First-principles data

rhombohedral BaNi2(PO4)2 in R-3, transition: Néel / r²SCAN fit to orders / Weiss constant from a fit to ordered spin states -34 K / magnon band width W_mag (fit to spin configurations) 9 meV / spin-wave velocity vsw from exchange constants fitted to different magnetic orders 5.3 km s⁻¹
monoclinic Bi2Te2BrCl in Pm / r²SCAN+D3 / magnetic moment 0.0 μ_B/atom
akimotoite (magnesium metasilicate) / hybrid DFT (HSE06) / calculated direct gap Eg^dir 8.25 eV; vs observed: MgSiO3 (enstatite, Pbca): band gap 8.8 eV (300 K, normal-incidence specular reflectance)
Sr4Fe4O11 in P4/mmm / DFT (r2SCAN) / mean atomic volume 12 Å³ per atom; vs observed: Sr4Fe4O11 (Cmmm): volume 12.17 Å³/atom (diffraction)
ScRh4Al3 in I4/mmm / DFT (r2SCAN) / calculated energy gap 0.0 eV
monoclinic Co2TiO5 in Cc / r²SCAN+rVV10 / heat of formation -2.1 eV atom⁻¹
tetragonal LiMnP in P4/nmm / DFT (r2SCAN) / heat of formation -0.8 eV atom⁻¹
K2CoMn2S4 in C222 / r²SCAN+rVV10 / maximum local magnetic moment 3.98 Bohr magnetons / saturation magnetic polarisation Js 0.00 T / E(lowest non-FM order) − E(FM) -349.9 meV per magnetic atom
tetragonal LaRhSi in P4/nmm / r²SCAN+rVV10 / mean atomic volume 21 Å³ per atom
monoclinic NaB2F7 in C2 / DD-r²SCANH / DD-r²SCANH Eg(min. direct) − Eg(fundamental) 0.00 eV
hexagonal Pd2Ge / DFT (r2SCAN) / calculated energy gap 0.0 eV
tetragonal Eu2SeF2 in I4/mmm / r²SCAN+U, with Eu²⁺ and U = 5 eV / energy position of the first unoccupied 4f state from r²SCAN+U 11.1 eV / highest filled 4f level in r2SCAN+U 0.4 eV